| crystal | symmetry | system | measured | method | remark | calculated widest gap near the Fermi level [eV] | calculated gap between filled and empty levels [eV] |
|---|---|---|---|---|---|---|---|
| LiGeTaO5 | C2/c | - | - | PBE0@PBE | - | 6.495 | 6.495 |
| NaMgBO₃ | C2/c, #15 | - | - | PBE0@PBE | - | 6.485 | 6.485 |
| CdZn₂O₃ | Cm, #8 | - | - | DFT-HSE06 | - | 1.808 | 1.808 |
| ordered AlSe₀.₅S₀.₅ | P-6m2, #187 | - | - | DFT-HSE06 | - | 1.922 | 1.922 |
| GaAl3N4 | P3m1 | neutral Ga interstitial, 32-atom cell | Al0.75Ga0.25N (alloy, wurtzite, P63mc): band gap 5.25 eV (film, 300 K, deep-UV photoluminescence) | MS2 | - | 1.315 | 0.000 |
| ScInN2 | P4/mmm | - | - | DFT-HSE06 | - | 1.400 | 1.400 |
| Cr₂S₃ | R-3, #148 | neutral vacancy on the chromium sublattice (V_Cr) (site 2 of 3), 30 atoms/cell | undoped Cr2S3 (R-3): band gap 0.98 eV (powder, UV-Vis absorption) | r2SCAN+rVV10 | doubtful: the moment doesn't fit the electron count, so bands are partly filled on this k-mesh | 0.529 | 0.000 |
| AlInO3 | R3c | neutral Al-on-In antisite, 40-atom cell | - | DFT-HSE06 | - | 4.264 | 4.264 |
| SiC | I-4m2, #119 | with +0.5% equibiaxial strain applied parallel to (001) | unstrained SiC (4H, P63mc): band gap 3.3 eV | DFT (LDA) | - | 1.310 | 1.310 |
| MoS₂ | - | iodine replacing sulfur (I_S) in a sheet, x_I = 12.5% | - | WC | - | 0.996 | 0.000 |
| ordered Mg₀.₅Zn₀.₅O | P3m1, #156 | - | Mg0.5Zn0.5O (alloy, P63mc): band gap 4.5 eV (film) | DFT-PBE | - | 1.588 | 1.588 |
| Ba2TiPbO6 | P4mm | - | - | r2SCAN+rVV10 | - | 1.442 | 1.442 |